Calculated properties

HSE06 hybrid DFT predicts that Cu4 Ir1 Pd3 (space group P4/mmm) (in the unit cell of IrPd3Zn4) has a calculated bandgap energy of 0.00 eV.
SevenNet-l3i5 (machine-learned potential) gives Cu4 Pt1 (space group C2/m) an elastic constant C44 of 65.50 GPa, a ν (Hill average) of 0.385, a polycrystalline longitudinal elastic wave velocity vl of 4.332 km/s, a vt (polycrystal) of 1.871 km/s and a θD from the mean sound velocity of 270.6 K.
DFT (PBEsol) gives Co1 La1 Si1 (space group P4/nmm) (in the unit cell of YCoSi) a DOS within ~0.2 eV of EF of 0.649 states/eV per atom.
DFT (PBEsol) gives zinc-blende MgTe a total (electronic + ionic) dielectric constant of 7.9. In experiments on MgTe (β, wurtzite, P63mc), the static permittivity is 6.1.
r2SCAN meta-GGA predicts that As1 B3 Ga1 N3 (space group R3m) (in the unit cell of AlB3N3As) has a wavenumber of the lowest-lying optical phonon at the Brillouin zone centre (negative if imaginary) of 96.94 1/cm.
SG4 gives F5 K1 Zr1 (space group Immm) (remark: doubtful) a me* of 2.79 m_0.
r2SCAN meta-GGA predicts that PbLa2TiO6 (space group R-3) (remark: without LO-TO splitting) has a highest optical phonon frequency at Γ of 652 1/cm.
HSE06 hybrid DFT gives Ir1 Sb1 Te1 (space group P213) a lattice parameter a of 6.407 Å, a ρ_calc of 11.15 g/cm³, an average nearest-neighbor distance ⟨dNN⟩ of 2.651 Å and a mean separation ⟨d⟩ between iridium and its 6 closest neighbors of 2.655 Å. As measured, it has a = 6.397 Å (pyrite type, 298 K, ordered) and a density of 11.2 g/cm³ (pyrite type, 298 K, ordered, X-ray density).
MACE-MPA-0+D3(BJ) (machine-learned potential) gives MgZn5SSe5 (space group Pm) an average volume per atom of 22.8 Å3/atom.
PET-OMAD-S (machine-learned potential) gives In2 Pb1 Sn1 (space group I-4m2) (+2% axial strain in the [010] direction) (remark: doubtful: it relaxed to a cell whose proportions differ from the given one's by over 8%) a wavenumber of the lowest-lying optical phonon at the Brillouin zone centre (negative if imaginary) of 51.57 1/cm.
PET-OMat-S (machine-learned potential) gives Ba2 Se3 (space group P-1) (remark: doubtful: it relaxed to a cell whose proportions differ from the given one's by over 8%) a heat of formation of -1.60 eV per atom.
CAM-B3LYP gives Cd1 Hg1 Te7 Zn5 (space group R3m) a calculated min. direct gap of 3.597 eV.
DFT (PBEsol) predicts that Ag4 Cs1 K1 Rb2 Te4 (space group I4mm) has a Voigt–Reuss–Hill shear modulus of 10.59 GPa, an E_VRH of 27.33 GPa, an elastic constant C11 of 44.66 GPa, an elastic constant C12 of 12.51 GPa and an elastic constant C13 of 14.16 GPa.
WC predicts that Br2 Cl4 Tl2 Zr1 (space group C2/m) has a me* of 1.75 m_0.
DFT-LDA predicts that Ca1 Si1 Zn1 (space group P63/mmc) has a heat of formation of -0.50 eV per atom.
HSE06 hybrid DFT predicts that Co1 Ir1 Ta10 (space group C2/m) has a heat of formation of -0.20 eV per atom.
HSE06 hybrid DFT predicts that monoclinic Y2O3 (space group C2/m) (+0.75% axial strain in the [100] direction) (remark: without LO-TO splitting) has a highest optical phonon frequency at Γ of 614 1/cm. Experiment gives unstrained Y2O3 (Ia-3) a highest zone-centre phonon of 592 cm⁻¹ (powder, Raman).
DFT (PBEsol) predicts that Cu1 Ni4 Rh3 (space group P4/mmm) has a bulk modulus B of 240 GPa.
rVV10 gives Zr3PtSe8 (space group P-3m1) a DOS within ~0.4 eV of EF of 0.190 states/eV per atom.
r2SCAN+D3(BJ) gives Mo3S3Se2Te (space group Cm) (-1.5% biaxial strain in the (001) plane) (remark: without LO-TO splitting) a highest optical phonon frequency at Γ of 435 1/cm.
DFT-LDA predicts that Al2 Cu1 La1 (space group F-43m) has a heat of formation of -0.20 eV per atom.
DFT (PBEsol) gives RbLi2P (space group R-3m) (remark: without LO-TO splitting) a highest optical phonon frequency at Γ of 459 1/cm.
DFT (PBEsol) gives Al3 As1 P2 (space group P3m1) (biaxially strained by +2.25% in the (0001) plane, cell otherwise fixed) a calculated bandgap energy of 1.37 eV.
HSE06 hybrid DFT gives Ti2CuAl3 (space group R-3m) a calculated bandgap energy of 0.00 eV.
HSEsol gives Ge1 Te4 Zn2 (space group I-4) an average volume per atom of 29.1 Å3/atom.
HSE06+D3(BJ) predicts that Y2GeBrCl (space group C2/m) has a calculated bandgap energy of 0.38 eV.
rVV10 gives Pd1 S4 Se1 Sn2 Te1 (space group P1) (remark: without LO-TO splitting) a highest optical phonon frequency at Γ of 284 1/cm.
SOGGA11 predicts that C4 Mo1 Nb2 W1 (space group Cm) has a DOS within ~0.2 eV of EF of 0.527 states/eV per atom.
HSE06 hybrid DFT predicts that chalcopyrite-type CuPN2 (+0.75% axial strain in the [110] direction) has a calculated bandgap energy of 3.31 eV.
r2SCAN meta-GGA gives V3MoSi2 (space group Cmmm) (on the lattice of Ti3MoSi2) a calculated bandgap energy of 0.00 eV.
r2SCAN meta-GGA gives Cu1 S2 Sc1 (space group I-42d) an average volume per atom of 20.9 Å3/atom. Experiment gives Cu1 S2 Sc1 (P3m1) a volume of 18.40 Å³/atom (diffraction).
DFT (PBEsol) predicts that Al1 Bi3 Ga2 (space group Pmm2) (in the unit cell of Ga2AlSb3) has a DOS within ~0.4 eV of EF of 0.068 states/eV per atom.